Computed values

tetragonal O2Si [#141]; BKS (force field); atomic volume 8.2 A^3/atom [lab value: O2Si (P3121): volume 12.62 Å³/atom (diffraction)]
trigonal intermetallic CoNiAl [#156], -0.75% biaxial strain parallel to (10-10); EAM (force field); atomic volume 11.6 A^3/atom
tetragonal intermetallic Ni2InSn [#99], at 4 gigapascals; GGA-PBEsol; atomic volume 15.5 A^3/atom
hexagonal hafnium rhodium germanide (HfRhGe) [#189], +1.5% biaxial strain parallel to (0001); r²SCAN; atomic volume 16.4 A^3/atom